Calculated properties

1. MoRu5Co (P3m1): DFT-r2SCAN (remark: doubtful) formation energy 0.10 eV/atom
2. ordered Hf0.6Zr0.4S0.2Se1.8 (Cm): HSE06+D3 lattice constant a 32.37 Å, lattice constant b 3.743 Å, lattice constant c 6.299 Å, density 6.358 g/cm³, mean distance to the nearest neighbour 2.638 Å, β of the conventional cell 90.10 °
3. CaPtGa5 (P4/mmm), Cd_Ga (12-fold site), site fraction 1/20: r2SCAN+SOC substitution energy 0.12 eV
4. UAu2Al (Pnma): HISS (remark: not the ground state) density of states within about 0.4 eV of the Fermi level 0.340 states/eV per atom, spin polarisation near the Fermi level 19.04 %, largest spin moment on one atom 1.999 μB
5. Nb4InC2Se (P-6m2), (11-20) surface, 8.1 Å film: DFT-r2SCAN work function 3.89 eV
6. Mg2PtAl (P6_3/mmc): DFT-HSE06 (remark: doubtful: it includes the strain energy of another functional's geometry) formation energy -0.80 eV/atom
7. W2MoSe4Te2 (Cm): PET-OMAD-S+D3(BJ) (machine-learned potential) bulk modulus 72 GPa
8. FePd2Au (P4/mmm), (110) surface plane, 7.8 Å thick layer: PET-OMat-S (machine-learned potential) surface energy 1.41 J/m2
9. HgS (Pmn2_1), Cd_Hg (4-fold site), site fraction 1/12: HSE06+D3(BJ) calculated widest gap near the Fermi level 1.243 eV, calculated gap between filled and empty levels 1.243 eV; vs measured: undoped HgS (cinnabar (alpha), P3121): band gap 2.1 eV (direct)
10. BaZrN2 (P4/nmm), (100) surface plane, 8.3 Å thick layer: DFT-HSE06 calculated smallest direct gap 2.299 eV; vs measured: bulk BaZrN2 (P4/nmm): smallest direct gap 1.99 eV (298 K, diffuse reflectance)
11. YC2 (Fmmm): rMS-RPBEl volume 14.1 Å³/atom; vs measured: YC2 (I4/mmm): volume 13.95 Å³/atom (diffraction)
12. VPd6CuAu (Cm): DFT-HSE06 net magnetic moment 0.23 μB/atom
13. HgSnAs2 (I-42d): DFT-r2SCAN calculated gap between filled and empty levels 0.023 eV
14. Au5Ag2 (C2/c), (001) surface plane, 11.2 Å thick layer: PET-MAD-S 1.6 (machine-learned potential) surface energy 1.01 J/m2
15. Mn2Fe2Co (Fmmm), (010) surface plane, 5.9 Å thick layer: DFT-PBEsol (remark: doubtful) surface energy 2.79 J/m2
16. Ca2Ir4ZnGa3 (P-4m2), neutral H_i, simulation box of 40 atoms: r2SCAN+D3(BJ) density of states within about 0.4 eV of the Fermi level 0.354 states/eV per atom